Calculated properties

formula & symmetry & case & method & V/N [Å3/atom] & expt. \\
\hline
Nb2W3Mo4 & P-3m1 & ε_biax = +1% in the (0001) plane & hybrid DFT (HSE06) & 16.2 & - \\
NbIrSn & F-43m & - & MACE-MPA-0 (machine-learned potential) & 20.5 & - \\
CuBC4N4 & P-43m & -1.2% biaxial strain in the (111) plane & r2SCAN+D3(BJ) & 15.4 & - \\
wurtzite InP & P63mc & ε_biax = -1.5% in the (10-10) plane & DFT (r2SCAN) & 25.3 & unstrained InP (F-43m): volume = 25.03 Å³/atom (diffraction) \\
Pb3Ge2S3Se2 & R3m & - & hybrid DFT (HSE06) & 25.3 & - \\
Ta2Mo3 & Fmmm & - & DFT-PBEsol & 16.2 & - \\
TaNb3Au & Cmmm & - & PET-OMat-S (machine-learned potential) & 18.1 & - \\
Si3Ge2Sn & I-4m2 & - & hybrid DFT (HSE06) & 23.1 & - \\